Simulation summary

With r2SCAN, we obtain for MgFeMnV (space group P4_2/mmc, tetragonal) (remark: doubtful) a net moment of 0.90 μB/atom.

With PBEsol, we obtain for Co6Cu3AlIn2 (space group C2/m) a net moment of 0.54 μB/atom.

With r²SCAN+rVV10, we obtain for VSeTe (space group P3m1, trigonal) a net moment of 0.40 μB/atom.

With r²SCAN+rVV10, we obtain for LuNi2 (space group Fd-3m) (on the lattice of ScNi2) a net moment of 0.00 μB/atom.

With SCAN+rVV10, we obtain for Ni7Zr (space group P-6m2, hexagonal) (lattice parameters set to TaNi7 values) a net moment of 0.24 μB/atom.

Calculations on InPt6Mn (space group P4/mmm, tetragonal) (+3.6% shear, axes [110] and [001]) with r2SCAN yield a net moment of 0.57 μB/atom.

With TM, we obtain for InFe2Ti2 (space group P4/mbm, tetragonal) a net moment of 0.53 μB/atom.

With PBEsol, we obtain for SnPd4U (space group F-43m, cubic) (remark: doubtful) a net moment of 0.32 μB/atom.

Calculations on ilmenite-type nickel titanium trioxide (at p = 8 GPa) with WC yield a net moment of 0.40 μB/atom. Experiment gives NiTiO3 (R-3) at ambient pressure a saturation moment per atom of 0.446 μB (in a saturating field, 1.5 K, pulsed-field magnetisation).

Calculations on AgNiPd6 (space group P4/mmm, tetragonal) (+1% axial strain along [001] at fixed cross-section) with WC (remark: doubtful) yield a net moment of 0.17 μB/atom.

With v2-sregTM, we obtain for ZrNbMn2Ge2 (space group P4mm) a net moment of 0.71 μB/atom.

Calculations on ReMo4S9Te (space group Cm, monoclinic) ((001) biaxial strain, ε∥ = -2.4%, ε⊥ = 0) with r²SCAN+D3(BJ) yield a net moment of 0.05 μB/atom.